Calculated properties

At the HSE06+D3 level, C18H12 (space group C2/c) shows a theoretical band gap of 3.22 eV. Experiment gives C18H12 (C2/c) an optical gap of 3.3 eV (20 K, transmission EELS). At the SCAN0 level, ordered Si0.5Sn0.5 (space group F-43m) ((111) in-plane biaxial strain of -0.75%) shows a theoretical band gap of 1.79 eV. According to vdW-DF-C09, In5Ga3Te4Se4 (space group P3m1) (remark: doubtful: the gap is so narrow that the bands may be crossed or inverted) has a theoretical band gap of 0.10 eV. According to DSH, C2F6Zn (space group P21/c) (at 2 GPa) has a theoretical band gap of 10.59 eV. At the DD-r2SCANH level, SrCaNI (space group P63mc) shows a theoretical band gap of 3.65 eV. According to DFT-HSE06, silver tetracyanoborate (AgBC4N4) (space group P-43m) (under uniaxial strain of +0.8% in the [001] direction) has a theoretical band gap of 6.06 eV. According to DFT-HSE06, Ag2CdGeTe4 (space group I-42m) has a theoretical band gap of 0.53 eV. According to M08-SO, AsOF (space group P21) has a theoretical band gap of 7.47 eV. At the DFT-PBEsol level, Rb2ScSbSe4 (space group P2/m) shows a theoretical band gap of 1.27 eV. At the DD-RSH-CAM level, W2MoSe6 (space group P-6m2) (under 1.5 GPa pressure) shows a theoretical band gap of 1.38 eV. According to TPSS, a two-dimensional structure of antimony trisulfide (Sb2S3) (+1.6% uniaxial strain along the shortest lattice vector, other dimensions fixed) has a theoretical band gap of 1.38 eV. At the HSE06+D3 level, C6Cl8O4 (space group P-1) (under 3 GPa pressure) shows a theoretical band gap of 3.43 eV.